{"compound": "MoSSe", "space_group": "P-6m2, No. 187", "method": "HSE", "calculated band gap [eV]": 1.10, "expt.": "MoSSe (P3m1): band gap = 1.96 eV (film, 1 layer, 13 K, scanning tunnelling spectroscopy)"}